Within PBEsol, NbIrAl2 [I-4m2] is found to have a cell volume per atom of 15.1 Å³ per atom. silver indium molybdate [No. 82] (under 10 GPa) was studied in PBE, where its electron effective mass m* equals 0.96 m_e. Within PBEsol, Sr₂SnTiO₆ [No. 25] is found to have a density ρ of 5.748 g/cm3, a mean nearest-neighbour (NN) spacing of 2.097 Å, a lattice constant a of 3.983 Å, a unit-cell edge length b of 7.929 Å, a lattice constant c of 4.004 Å and a mean distance between the tin site and the 6 closest atoms of 2.014 Å. rock salt cesium chloride [No. 225] was studied in PET-MAD-S 1.6 (machine-learned potential), where its cell volume per atom equals 42.7 Å³ per atom. In the lab, CsCl (Fm-3m) shows a volume of 43.24 Å³/atom (diffraction). SnSiO4 [Pmmm] (at 5 GPa) was studied in PET-OMAD-S (machine-learned potential), where its cell volume per atom equals 9.9 Å³ per atom. Within PBEsol, BeZn₃Se₄ [No. 160] (at the lattice parameters of BeZn₃S₄) is found to have a mean nearest-neighbour (NN) spacing of 2.241 Å and a mean distance between the selenium site and the 4 closest atoms of 2.272 Å. Within Tersoff (force field), SiGe [Pmm2] (+0.8% biaxial strain in the (001) plane) is found to have a wavenumber of the lowest-lying optical phonon at the Brillouin zone centre (negative if imaginary) of 125.6 cm^-1. Within PBE+D3(BJ), Sn2S3Se [Pm] (+1% biaxial strain in the (100) plane) is found to have a lattice constant a of 5.795 Å, a unit-cell edge length b of 3.746 Å, a lattice constant c of 6.479 Å, a density ρ of 4.870 g/cm3, a mean nearest-neighbour (NN) spacing of 2.614 Å and a minimum first-shell coordination distance d_min of Se of 2.701 Å.